Calculated properties

1. KNO (space group #44): r²SCAN+rVV10 average volume per atom 18.8 Å^3/atom
2. MgBe3C2 (space group #186): r²SCANh average volume per atom 8.4 Å^3/atom
3. W4B (space group #63): r2SCAN meta-GGA average volume per atom 13.7 Å^3/atom
4. Ca3LaAlAs4 (space group #9): r2SCAN meta-GGA average volume per atom 26.3 Å^3/atom
5. Y3ScCu4Ge2Si2 (space group #36): r²SCAN+rVV10 average volume per atom 17.7 Å^3/atom
6. Nb10Ge7 (space group #162): r2SCAN meta-GGA average volume per atom 16.7 Å^3/atom
7. Hf3Si (space group #82): r2SCAN meta-GGA average volume per atom 19.8 Å^3/atom
8. YMgCo2 (space group #10): r2SCAN meta-GGA average volume per atom 18.4 Å^3/atom
9. LaFe5P3 (space group #63): r2SCAN meta-GGA average volume per atom 14.4 Å^3/atom
10. SrCoSc2S6 (space group C2/m): r2SCAN meta-GGA average volume per atom 21.4 Å^3/atom
11. Ba2MoTcO6 (space group #123): r2SCAN meta-GGA average volume per atom 13.2 Å^3/atom
12. zinc-blende Ge0.5Si0.5: HSE06 hybrid DFT average volume per atom 21.4 Å^3/atom
13. Ti3As4 (space group #220): r²SCAN+rVV10 average volume per atom 16.7 Å^3/atom
14. MgHfAl (space group #143): r2SCAN meta-GGA average volume per atom 19.7 Å^3/atom
15. Ca(VO)2(PO4)2 (space group #43): r²SCAN+U average volume per atom 11.1 Å^3/atom; vs measured: volume 11.15 Å³/atom (293 K, diffraction)
16. Sr3Y2Si3 (space group #7): r2SCAN meta-GGA average volume per atom 30.5 Å^3/atom
17. FeGa2S5 (space group #31): r²SCAN+rVV10 average volume per atom 18.2 Å^3/atom
18. Fe2PdS4 (space group #12): r²SCAN+rVV10 average volume per atom 16.3 Å^3/atom
19. NaBaP (space group #194): r2SCAN meta-GGA average volume per atom 28.6 Å^3/atom; vs measured: NaBaP (P-62m): volume 28.37 Å³/atom (diffraction)
20. Sb2SiS5 (space group #4): r²SCAN+rVV10 average volume per atom 26.2 Å^3/atom
21. RbCdAs (space group #129): r²SCAN+rVV10 average volume per atom 28.8 Å^3/atom
22. Nb2O3 (space group P4/m): r2SCAN meta-GGA average volume per atom 12.1 Å^3/atom
23. PbPaTe (space group #139): r²SCAN+rVV10 average volume per atom 28.9 Å^3/atom
24. MgInSi (space group #11): r2SCAN meta-GGA average volume per atom 22.0 Å^3/atom